| Formula | Symmetry | System | Method | Remark | Result | expt. |
|---|---|---|---|---|---|---|
| ruthenium nickel aluminum silicide (Ru$_2$Ni$_3$Al$_2$Si$_3$) | Amm2, no. 38 | - | HSE06 hybrid DFT | - | formation energy -0.69 eV per atom | - |
| La3N2S | P-3m1 | neutral C interstitial, 24-atom cell | GGA-PBEsol | - | density of states within about 0.4 eV of the Fermi level 0.225 states/eV per atom | - |
| Ca-La-Pd compound CaLa$_2$Pd$_2$ | P4/mbm, no. 127 | (100)-oriented surface, t$_{film}$ = 11.9 Å | GGA-PBEsol | - | density of states within about 0.2 eV of the Fermi level 0.984 states/eV per atom | - |
| hafnium zirconium tin sulfide (HfZrSnS$_6$) | - | substitutional Ti impurity at the Sn site in a sheet, on 1 of 4 sublattice sites | HSE06 hybrid DFT | - | calculated widest gap near the Fermi level 1.636 eV; calculated gap between filled and empty levels 1.636 eV | - |
| barium gold tin antimonide (Ba$_2$Au$_3$SnSb$_4$) | C222, no. 21 | substitutional Y impurity at the Ba site, on 1 of 6 sublattice sites | AM05 | doubtful: it includes the strain energy of another functional's geometry | substitution energy 1.24 eV | - |
| francium potassium arsenide (FrK$_2$As) | Fm$\bar{3}$m, no. 225 | (110)-oriented surface, t$_{film}$ = 11.7 Å | r2SCAN+D4 | - | ionization energy 2.24 eV | - |
| La$_2$Cu$_4$As$_3$P | Amm2, no. 38 | - | GGA-PBEsol | - | volume 17.7 Å³ per atom | - |
| In$_2$Ga$_2$P$_3$As | Pm, no. 6 | neutral Ga on the As site (next to 3 Ga and 1 In), pure-element reservoirs, 32-atom supercell | TM | doubtful: it includes the strain energy of another functional's geometry | formation energy 1.94 eV | - |
| Sr-Ca-Ag compound SrCaAg$_3$ | Cmcm, no. 63 | (010)-oriented surface, t$_{film}$ = 13.9 Å | r2SCAN+SOC | - | work function 2.86 eV | - |
| (100)-oriented Al$_6$AsSb$_5$ surface | C2, no. 5 | t$_{film}$ = 6.4 Å | HSE12 | - | ionization energy 5.62 eV | - |
| hafnium aluminum nitride (Hf$_6$Al$_2$N) | Fm$\bar{3}$m, no. 225 | (111)-oriented surface, t$_{film}$ = 10.0 Å | HSE06 hybrid DFT | doubtful: it includes the strain energy of another functional's geometry | surface energy 1.97 J/m² | - |
| TiNb4 | C2/m | - | PET-MAD-S 1.6 (machine-learned potential) | - | volume 18.0 Å³ per atom | - |
| Fe-Co-Ni compound Fe$_3$Co$_2$Ni$_2$ | R3m, no. 160 | substitutional Pd impurity at the Ni site (site 2 of 2), with 25% palladium | r2SCAN meta-GGA | - | density of states within about 0.4 eV of the Fermi level 0.925 states/eV per atom; spin polarisation near the Fermi level -70.70 %; net spin moment of the cell 26.81 μB; largest spin moment on one atom 2.964 μB | - |
| tantalum cobalt nickel silicide (TaCoNiSi$_3$) | R3m, no. 160 | (11$\bar{2}$0)-oriented surface, t$_{film}$ = 3.9 Å | DFT-LDA | - | density of states within about 0.2 eV of the Fermi level 0.570 states/eV per atom | - |
| lithium tantalum niobium oxide (Li$_2$TaNbO$_6$) | Pmm2, no. 25 | - | HSE06 hybrid DFT | - | calculated widest gap near the Fermi level 3.428 eV; calculated gap between filled and empty levels 3.428 eV | - |
| europium hydride bromide (EuHBr) | P4/nmm, no. 129 | (100)-oriented surface, t$_{film}$ = 6.1 Å | GGA-PBEsol | - | electron affinity 2.04 eV | - |
| Bi2TeSe2 | Cm | - | SevenNet-0+D3(BJ) (machine-learned potential) | - | volume 30.2 Å³ per atom | Bi2TeSe2 (R-3m): volume = 29.43 Å³/atom (diffraction) |
| Ga4P2AsSb | P2221 | Si substituting for As, 1 in 4 | r2SCAN+D3(BJ) | - | substitution energy 1.55 eV | - |
| Pt3GaO8 | R-3m | neutral Ga interstitial, 24-atom cell | optB88-vdW | - | density of states within about 0.4 eV of the Fermi level 0.338 states/eV per atom | - |
| Cu$_2$SiS$_3$ | Cmc2$_1$, no. 36 | - | DSH | - | calculated widest gap near the Fermi level 3.065 eV; calculated gap between filled and empty levels 3.065 eV | Cu2SiS3 (phase not stated): band gap = 2.56 eV |
| Ti-Pt-Zn compound Ti$_4$PtZn | P4/mmm, no. 123 | (101)-oriented surface, t$_{film}$ = 8.9 Å | HSE06 hybrid DFT | - | work function 3.12 eV | - |
| TiNb4Mo5 | P4/mmm | (110) surface, 4.5 Å film | PET-OMAD-S (machine-learned potential) | - | surface energy 2.52 J/m² | - |
| Mg-Au-Ag compound Mg$_4$Au$_2$Ag$_3$ | P$\bar{3}$m1, no. 164 | neutral Ag vacancy (14-fold site), cell size N$_{atoms}$ = 36 | r2SCAN meta-GGA | - | largest shift of a host atom 0.339 Å | - |
| cubic calcium metasilicate perovskite | - | substitutional Fe impurity at the Ca site, on 1 of 8 sublattice sites | DD-r2SCANH | - | net spin moment of the cell 4 μB; largest spin moment on one atom 3.767 μB | - |
| scandium tin antimonide (Sc$_{10}$Sn$_3$Sb$_3$) | P$\bar{6}$2m, no. 189 | neutral Sn vacancy, cell size N$_{atoms}$ = 32 | HSE06 hybrid DFT | - | density of states within about 0.4 eV of the Fermi level 0.654 states/eV per atom | - |
| Al$_7$As$_5$Sb$_2$ | R3m, no. 160 | neutral As vacancy (site 3 of 5), pure-element reservoirs, 42-atom supercell | vdW-DF2 | doubtful: it includes the strain energy of another functional's geometry | formation energy 3.52 eV | - |
| Cu-Au-Sn compound CuAuSn | F$\bar{4}$3m, no. 216 | neutral Sn on the Au site, pure-element reservoirs, 24-atom supercell | r2SCAN+rVV10 | doubtful: it includes the strain energy of another functional's geometry | formation energy 0.08 eV | - |
| Ag$_4$GeSb$_3$ | Pm$\bar{3}$m, no. 221 | - | PET-OMat-S (machine-learned potential) | - | elastic constant C11 105.7 GPa; elastic constant C12 23.76 GPa; elastic constant C44 -2.04 GPa; highest zone-centre vibration of the computed cell 132.3 cm⁻¹ | - |
| Mn-Fe-Pt-Ni compound MnFePt$_6$Ni | Fmm2, no. 42 | - | GGA-PBEsol | - | magnetic moment 0.98 μB per atom | - |
| ZnCd$_4$Se$_4$S | I$\bar{4}$, no. 82 | - | PET-MAD-S 1.6 (machine-learned potential) | - | formation energy -0.80 eV per atom | - |
| silicon disulfide (SiS$_2$) | - | slab cut parallel to the (010) plane, roughly 12 angstroms thick | HSE06 hybrid DFT | - | electron affinity 3.72 eV | - |
| Zr$_2$Fe$_8$Si$_3$Ge | Amm2, no. 38 | - | HISS | doubtful | energy of mixing from ZrFe4Si2 and ZrFe4Ge2 in the P42/mnm structure -1.126 meV/atom | - |